Calculated properties

crystal; symmetry; case; functional; theoretical Eg [eV]; experimental value
ordered W0.5Mo0.5O3; R3m; at p = 8 GPa; HSE; 3.3; -
Ga3B2P3Sb2; R3m; -; r²SCAN; 0.0; -
ScK2CsP2O8; P-3m1; -2.4% uniaxial deformation along [11-20]; HSE; 6.3; -
CsSnCl2Br; Cm; -; PBEsol+D3; 0.5; CsSnCl2Br (alloy, Pm-3m): band gap = 2.42 eV (diffuse reflectance)